1. AuAlO2 (space group I4mm), at 8 GPa: PBE+D3(BJ) cell volume per atom 13.5 Å^3/atom
2. InSe, nanosheet, +4% uniaxial strain along the shortest lattice vector: LDA (VWN) average electron effective mass 0.33 m₀
3. MnAuAl4 (space group I422, #97), +1.5% axial strain in the [001] direction: DFT (PBE) average Poisson strain -0.604 %
4. ordered Si0.5Ge0.5 (space group Ama2, #40), -2% axial strain in the [010] direction: GFN1-xTB (tight binding) lowest Γ-point phonon frequency excluding acoustic modes (imaginary reported as negative) 57.32 cm-1
5. Al12As9SbP2 (space group Pm), +1.2% biaxial strain in the (010) plane: DFT (PBE) direction-averaged hole mass m_h (harmonic mean) 0.250 m₀, energy difference ΔE with respect to the unstrained lattice 3.001 meV per atom, average in-plane stress (tensile positive) 1.683 GPa
6. NbSnSe2Te2 (space group P2/m), -3% biaxial strain in the (001) plane: PBE+D3(BJ) cell volume per atom 25.3 Å^3/atom
7. AlCrO3 (space group R3c): MACE-MPA-0 (machine-learned potential) cell volume per atom 9.5 Å^3/atom
8. double perovskite Dy2NiRuO6: PBE+U heat of formation -2.69 eV atom⁻¹
9. PbSbCl (space group P3m1, #156): DFT (PBEsol) density 6.472 g/cm3, ⟨d_NN⟩ 3.022 Å, lattice parameter a 4.538 Å, unit cell dimension c 5.241 Å, mean distance between the lead site and the 6 closest atoms 3.083 Å
10. Ba2CeSnO6 (space group P4/mmm, #123): DFT (PBEsol) heat of formation -2.78 eV atom⁻¹
11. ordered Ga0.625Al0.375P0.5As0.5 (space group R3m, #160): MACE-MPA-0 (machine-learned potential) lowest Γ-point phonon frequency excluding acoustic modes (imaginary reported as negative) 34.07 cm-1
12. Ir6Pt (space group R-3m, #166), +0.5% axial strain in the [0001] direction: PET-OMat-S (machine-learned potential) cell volume per atom 14.7 Å^3/atom
13. SiSSe (space group P3m1, #156): PBE+D3(BJ) elastic constant C13 9.04 GPa, elastic constant C33 37.79 GPa, elastic constant C44 12.25 GPa, Poisson's ratio (Hill) 0.213
14. ZnHfSb2 (space group R3m, #160): DFT (PBE) (remark: doubtful: the gap is so narrow that the bands may be inverted) average electron effective mass 1.14 m₀
15. anatase (TiO2), optimized from the anatase prototype: WC computed minimum vertical band gap 2.402 eV; vs experiment: smallest direct gap 3.98 eV (anatase, experiment quoted from earlier work)
16. GeSiN2O (space group Cm), +1% biaxial strain in the (001) plane: DFT (PBEsol) lattice parameter a 5.693 Å, b-axis length 9.202 Å, unit cell dimension c 4.980 Å, density 3.685 g/cm3, ⟨d_NN⟩ 1.717 Å, minimum first-shell coordination distance d_min of N 1.720 Å
17. TaTi2VO8 (space group Pmmm, #47), with the lattice vectors of TaTi2NbO8: DFT (PBEsol) magnetic moment 0.15 μ_B/atom
18. ZrTi6PtSi8 (space group Pm): r2SCAN meta-GGA minimum first-shell coordination distance d_min of Si 2.402 Å, longest Si–X distance (X = first-shell neighbor) 3.209 Å
19. Au3SbS3 (space group R3c, #161): DFT (PBEsol) density 9.035 g/cm3, ⟨d_NN⟩ 2.351 Å, lattice parameter a 10.54 Å, unit cell dimension c 9.272 Å, mean distance between the gold site and the 3 closest atoms 2.553 Å
20. BaAlGe (space group P-6m2, #187), under biaxial strain of +2.25% in the (0001) plane: DFT (PBE) lowest Γ-point phonon frequency excluding acoustic modes (imaginary reported as negative) 45.57 cm-1
21. BaNaP6 (space group Cm, #8): r²SCAN+D3(BJ) computed bandgap 0.00 eV
22. Sr2ZrHfO6 (space group P4/mbm): DFT (PBEsol) energy difference ΔE with respect to the I4/m ordered configuration 0.035 meV per atom
23. BaSrIn2As2 (space group Pm): DFT (PBE) cell volume per atom 32.6 Å^3/atom
24. Fe2AsCl (space group P-6m2, #187): DFT (PBEsol) (remark: doubtful) unit cell dimension c 5.597 Å, mean distance between the chlorine site and the 6 closest atoms 2.644 Å